Calculated properties

crystal	symmetry	system	experimental value	functional	result
chalcopyrite AgInTe₂	-	pressurized to 4 GPa	AgInTe2 (I-42d) at ambient pressure: smallest direct gap = 1.12 eV (300 K, absorption)	HSE12	theoretical Eg (direct) 1.455 eV
Pb2AlTaO6	Fm-3m	-	-	mBJ	theoretical Eg (direct) 3.814 eV
Hf₂PtS₆	No. 164	-	-	HSE06+D3(BJ)	theoretical Eg (direct) 2.047 eV; reciprocal of the direction-averaged inverse hole effective mass 0.735 m0
K₂CdSnBr₆	No. 146	-	-	evGW0@r²SCAN	theoretical Eg (direct) 3.979 eV
zircon LuVO₄	-	(001) plane strained biaxially by +1.5%	unstrained LuVO4 (I41/amd): band gap = 3.76 eV (optical absorption)	LAK	theoretical Eg (direct) 3.519 eV
Ag₄C₄N₄Te₃S	No. 6	-	-	DFT-HSE06	theoretical Eg (direct) 2.631 eV; optical transition energy (median) 6.367 eV
Cs₂AuH₅	No. 107	(001) plane strained biaxially by -3%	-	DFT-r2SCAN	theoretical Eg (direct) 1.573 eV
C₁₄H₂₄Si₂	No. 12	-	-	GW (G0W0 from r²SCAN)	theoretical Eg (direct) 7.535 eV
Ca₂MoSeO₈	No. 82	-	-	r²SCAN+rVV10	theoretical Eg (direct) 4.387 eV
Li₂Ba₂BiSb	No. 74	(001) plane strained biaxially by +2%	-	DFT-PBEsol	theoretical Eg (direct) 0.254 eV
α-Zn2V2O7	C2/c	at 4.5 GPa	-	DFT-HSE06	theoretical Eg (direct) 3.602 eV
Cd₄SSe₂Te	No. 115	+0.5% strain applied along the [001] axis	-	DFT-HSE06	theoretical Eg (direct) 1.337 eV; energy difference ΔE with respect to the unstrained lattice 0.033 meV per atom; longitudinal stress in uniaxial tension (+) or compression (−) 0.127 GPa
W₃CrO₁₂	No. 107	in the unit cell of W₃MoO₁₂	-	DFT-HSE06	theoretical Eg (direct) 0.517 eV
TlVBr₆	No. 216	-	-	DFT-HSE06	theoretical Eg (direct) 1.255 eV; optical transition energy (median) 3.911 eV
CuGa2SbSe2	I-4m2	-	-	HSE12s	theoretical Eg (direct) 0.419 eV
CdS	No. 160	-	CdS (P63mc): band gap = 2.4 eV (bulk)	DFT-HSE06	theoretical Eg (direct) 2.202 eV
Pb₂OSe	No. 129	-	-	LAK	theoretical Eg (direct) 1.976 eV
SiSe₂	No. 14	-	-	optPBE-vdW	theoretical Eg (direct) 2.450 eV
HgIn₄Sb₄Te	No. 160	-	-	DFT-HSE06	theoretical Eg (direct) 0.194 eV
Sr₂LaTaO₆	No. 148	in the unit cell of Ba₂LaTaO₆	-	DFT-PBEsol	theoretical Eg (direct) 3.870 eV
ZnPb₃O₄	No. 38	-	-	DFT (LDA)	theoretical Eg (direct) 0.584 eV
CaIn₂Te₄	No. 97	-	-	HSEsol	theoretical Eg (direct) 1.611 eV
MgCdZn2O4	R3m	+2% uniaxial strain along [0001]	-	DFT-HSE06	theoretical Eg (direct) 1.889 eV
Pb2ZrO6	P-3m1	-	-	DFT-HSE06	theoretical Eg (direct) 1.431 eV
moganite (SiO₂)	No. 15	-1.5% strain applied along the [100] axis	unstrained SiO2 (P42/mnm): optical gap = 8.75 eV (single crystal, 290 K, optical absorption threshold)	DFT-HSE06	theoretical Eg (direct) 8.014 eV
B₂Al₄P₃Sb₃	No. 115	-	-	DFT-HSE06	theoretical Eg (direct) 0.455 eV; reciprocal of the direction-averaged inverse hole effective mass 0.314 m0
Y₄HfZr₃O₁₄	No. 166	-	-	DFT-PBEsol	theoretical Eg (direct) 2.841 eV
LiSb₃O₄Br₂	No. 38	(100) plane strained biaxially by +1%	-	DD-RSH-CAM	theoretical Eg (direct) 3.869 eV
Zr₃Pt₄Sb₄	No. 121	-	-	HISS	theoretical Eg (direct) 1.990 eV
NaP3O8	C2/m	-2% uniaxial strain along [001]	-	QSGW	theoretical Eg (direct) 9.793 eV
Y₂C₃N₆	No. 167	(0001) plane strained biaxially by +2.4%	-	DFT-PBEsol	theoretical Eg (direct) 3.954 eV
AlBrI₂	No. 2	pressurized to 4 GPa	-	DFT (LDA)	theoretical Eg (direct) 2.550 eV